Computed values

As measured, InP (F-43m) at ambient pressure has a volume of 25.27 Å³/atom (diffraction). r2SCAN meta-GGA predicts that ZB InP (pressure: 1 GPa) has a volume of 25 Å³/atom.